| compound | space group | case | method | remark | result | measured |
|---|---|---|---|---|---|---|
| Al$_2$Ge$_2$O$_5$ | P$\bar{3}$m1, no. 164 | on the lattice of Sc2Ge2O5 | r2SCAN meta-GGA | - | computed electronic band gap 1.05 eV | - |
| W$_3$TiS$_4$Te$_4$ | Pm, no. 6 | - | r2SCAN+D3(BJ) | - | volume per atom 22.2 Å3/atom | - |
| PdAgSn$_2$Al$_2$ | P$\bar{6}$m2, no. 187 | - | PET-OMat-S (machine-learned potential) | - | volume per atom 21.0 Å3/atom | - |
| TaSi$_5$Ge$_6$ | P$\bar{4}$m2, no. 115 | - | DFT (PBEsol) | - | a-axis length 3.907 Å; length of lattice vector c 17.14 Å; volumetric mass density 4.803 g/cm³; mean nearest-neighbour distance 2.409 Å; minimum first-shell coordination distance d$_{min}$ of Ge 2.395 Å; distance from Ge to its farthest first-shell neighbor 2.535 Å | - |
| In$_2$BAlN$_4$ | P3m1, no. 156 | - | r2SCAN meta-GGA | - | computed electronic band gap 0.87 eV | - |
| Cd$_2$GeSiO$_6$ | R3, no. 146 | +1.6% uniaxial strain along [0001] | PET-OMat-S (machine-learned potential) | - | volume per atom 11.4 Å3/atom | - |
| VPt$_2$Si$_3$ | Pmc2$_1$, no. 26 | -2.4% biaxial strain in the (001) plane | PET-OMAD-S (machine-learned potential) | - | volume per atom 13.6 Å3/atom | - |
| RuSi | F$\bar{4}$3m, no. 216 | - | DFT (PBEsol) | doubtful: it includes the strain energy of another functional's geometry | energy relative to the P213 phase 1115 meV/atom | - |
| ZrCoBi | F-43m | - | r2SCAN meta-GGA | - | lowest optical phonon frequency at Γ (imaginary shown as negative) 177.2 cm^-1 | - |
| Ga$_3$AlN$_2$As$_2$ | Cmm2, no. 35 | -1% biaxial strain in the (001) plane | MACE-MPA-0 (machine-learned potential) | doubtful: it relaxed to a cell whose proportions differ from the given one's by over 8% | strain energy E$_s$ 0.831 meV/atom; direction-averaged in-plane stress σ$_{ip}$ (positive for tension) -0.807 GPa | - |
| AsB3O6 | C2 | +1% uniaxial strain along [001] | DFT-LDA | - | hole effective mass m$_h$* harmonically averaged over directions 3.024 m_0; strain energy E$_s$ 0.367 meV/atom; uniaxial stress (+ tensile, − compressive) 1.754 GPa | - |
| MgZnSe2 | R3m | - | MACE-MPA-0 (machine-learned potential) | - | elastic stiffness c44 17.65 GPa; Poisson's ratio ν$_H$ in the Hill approximation 0.320; speed of sound (longitudinal, polycrystalline) 4.413 km/s; polycrystalline shear wave velocity 2.269 km/s; Debye temperature (elastic) 257.2 K | - |
| rocksalt CsCl | Fm$\bar{3}$m, no. 225 | - | DFT (PBEsol) | - | computed direct gap E$_g$,dir 4.948 eV | CsCl (Pm-3m): band gap = 8.3 eV |
| Zr$_2$Mo$_2$InTe$_8$ | Imm2, no. 44 | +1% biaxial strain in the (001) plane, other dimensions held | DFT (PBEsol) | - | magnetic moment 0.00 μB per atom | - |
| ScInGa$_2$O$_6$ | P$\bar{3}$m1, no. 164 | - | DFT-LDA | - | lowest optical phonon frequency at Γ (imaginary shown as negative) 98.54 cm^-1 | - |
| Mg$_2$TiSiO$_6$ | Cm, no. 8 | - | AM05 | - | lowest optical phonon frequency at Γ (imaginary shown as negative) 116.3 cm^-1 | - |
| LiC6 | P6/mmm | -1.5% biaxial strain in the (0001) plane | DFT (PBEsol) | without LO-TO splitting | ω$_{max}$(Γ) 1531 cm^-1 | unstrained LiC6 (P6/mmm): highest zone-centre phonon = 1595 cm⁻¹ (Raman) |
| PtPdS$_4$ | - | two-dimensional crystal, +3% biaxial strain in its plane | PBE0@PBE | - | IP 7.06 eV | - |
| In2Ga2Al3P7 | I-4m2 | - | r2SCAN meta-GGA | - | hole effective mass m$_h$* harmonically averaged over directions 0.287 m_0 | - |
| Y$_2$ScGaAlN$_5$ | Cm, no. 8 | - | DFT (PBEsol) | - | minimum first-shell coordination distance d$_{min}$ of Ga 1.969 Å; distance from Ga to its farthest first-shell neighbor 2.208 Å | - |
| SrC$_2$-I | - | - | r2SCAN meta-GGA | - | lowest optical phonon frequency at Γ (imaginary shown as negative) 197.7 cm^-1 | - |
| ordered In$_{0.25}$Ga$_{0.75}$S | P3m1, no. 156 | - | PBE+D3(BJ) | without LO-TO splitting | ω$_{max}$(Γ) 345 cm^-1 | - |
| MgO | P6$_3$mc, no. 186 | - | DFT (PBE) | - | elastic stiffness c33 201.4 GPa; elastic stiffness c44 44.58 GPa; Poisson's ratio ν$_H$ in the Hill approximation 0.315; speed of sound (longitudinal, polycrystalline) 8.093 km/s; polycrystalline shear wave velocity 4.209 km/s; Debye temperature (elastic) 608.2 K | MgO (Fm-3m): Poisson's ratio = 0.175, transverse speed of sound = 6.03 km/s, Debye temperature = 936 K (298 K, from elastic constants); MgO (rock salt, Fm-3m): longitudinal speed of sound = 9.71 km/s (polycrystal) |
| ilmenite-type AgSbO$_3$ | - | - | DFT (PBE) | doubtful: the gap is so narrow that the bands may be crossed or inverted | computed direct gap E$_g$,dir 0.070 eV | AgSbO3 (Fd-3m): optical gap = 2.3 eV (at room temperature, by spectroscopic ellipsometry, on a polished pressed pellet) |
| rutile-type ZrO$_2$ | P4$_2$/mnm, no. 136 | - | DFT (PBEsol) | without LO-TO splitting | ω$_{max}$(Γ) 769 cm^-1 | ZrO2 (monoclinic, P21/c): highest zone-centre phonon = 757 cm⁻¹ (highest Raman-active mode, Raman spectroscopy) |
| Hf2TaNbC4 | C2/m | -3% biaxial strain in the (001) plane | r2SCAN meta-GGA | - | electronic density of states near the Fermi level (within about 0.2 eV) 0.263 states/eV per atom; strain energy E$_s$ 47.49 meV/atom; direction-averaged in-plane stress σ$_{ip}$ (positive for tension) -22.66 GPa | - |
| bcc Ta | - | - | DFT (PBEsol) | - | volume per atom 17.7 Å3/atom | volume = 18.01 Å³/atom (diffraction) |
| Ti4CN3 | Pm-3m | - | PET-OMat-S (machine-learned potential) | - | volume per atom 9.7 Å3/atom | - |
| CoCu | R$\bar{3}$m, no. 166 | +1.5% uniaxial strain along [11-20] | DFT (PBE) | - | length of lattice vector c 12.69 Å; volumetric mass density 8.839 g/cm³; mean nearest-neighbour distance 2.493 Å; minimum first-shell coordination distance d$_{min}$ of Co 2.493 Å; distance from Co to its farthest first-shell neighbor 2.566 Å; average Poisson strain -0.457 % | - |
| CuPt-type In$_{0.5}$Ga$_{0.5}$As | - | -2% biaxial strain in the (0001) plane | DFT (PBEsol) | - | ε$_⊥$ (normal to the (0001) plane) 1.115 % | - |
| Sn4S5Se3 | Cm | - | MACE-MPA-0+D3(BJ) (machine-learned potential) | - | formation energy per atom -0.50 eV/atom | - |
| CTi$_3$O$_8$ | P3m1, no. 156 | - | HSEsol | - | computed electronic band gap 4.20 eV | - |